DFT results

* NdY$_{2}$Ta$_{3}$O$_{12}$ [C2/c]: r2SCAN E$_{f}$ -3.53 eV/atom
* CaLaFeO$_{4}$ [Cmc2$_{1}$]: r2SCAN+U E$_{f}$ -2.92 eV/atom
* LiCu$_{2}$VSe$_{4}$ [P$\bar{4}$2m]: r2SCAN E$_{f}$ -0.76 eV/atom
* cobalt pentlandite (Co$_{9}$S$_{8}$): r2SCAN+rVV10 E$_{f}$ -0.45 eV/atom; vs measured: formation enthalpy = -820 kJ/mol
* FeTi$_{6}$SbO$_{16}$ [C2/m]: r2SCAN+U E$_{f}$ -2.89 eV/atom
* Hg$_{4}$Fe$_{2}$In$_{3}$Cr$_{3}$O$_{16}$ [R$\bar{3}$m]: r2SCAN+U E$_{f}$ -1.54 eV/atom
* Ti4N5 [I4/m]: r2SCAN E$_{f}$ -1.73 eV/atom
* PbHfCl$_{6}$ [R$\bar{3}$]: r2SCAN+rVV10 E$_{f}$ -1.89 eV/atom
* D022 TaPd$_{3}$: r2SCAN E$_{f}$ -0.48 eV/atom; vs measured: formation enthalpy = -144.4 kJ/mol (direct synthesis calorimetry at 1473 K)
* LiCa$_{2}$Y$_{2}$AsS$_{4}$ [C2/m]: r2SCAN+rVV10 E$_{f}$ -2.15 eV/atom
* BeB2CN4 [P1]: rev-vdW-DF2 E$_{f}$ -0.92 eV/atom
* orthorhombic copper germanide: r2SCAN E$_{f}$ 0.01 eV/atom
* Ca$_{3}$Ta$_{2}$N$_{4}$ [P$\bar{3}$m1]: PBEsol E$_{f}$ -1.20 eV/atom
* MgTaVPt$_{3}$Ge$_{3}$ [Cm]: r2SCAN E$_{f}$ -0.62 eV/atom
* zinc-blende cadmium telluride: HSE06 E$_{f}$ -0.59 eV/atom; vs measured: formation enthalpy = -24.33 kcal/mol (ZnS type, 298 K)
* CaMgAg$_{5}$ [I$\bar{4}$m2]: r2SCAN E$_{f}$ -0.20 eV/atom
* Th3P4-type Th$_{3}$As$_{4}$: r2SCAN E$_{f}$ -1.55 eV/atom
* Ta$_{2}$MoO$_{6}$ [P4$_{2}$/mnm]: r2SCAN E$_{f}$ -2.62 eV/atom
* CuScO2 [P3m1]: r2SCAN+U E$_{f}$ -2.55 eV/atom
* ScMgTe2 [No. 51]: r2SCAN E$_{f}$ -1.14 eV/atom
* DyBiSbAsSe$_{6}$ [P2$_{1}$/m]: r2SCAN+rVV10 E$_{f}$ -0.73 eV/atom
* Ga$_{2}$Al$_{5}$ [P$\bar{3}$m1]: r2SCAN E$_{f}$ 0.03 eV/atom
* ordered CoGa$_{0.5}$Al$_{0.5}$ [Fm$\bar{3}$m]: r2SCAN E$_{f}$ -0.36 eV/atom
* Na$_{4}$BeN$_{2}$ [R$\bar{3}$m]: r2SCAN E$_{f}$ -0.25 eV/atom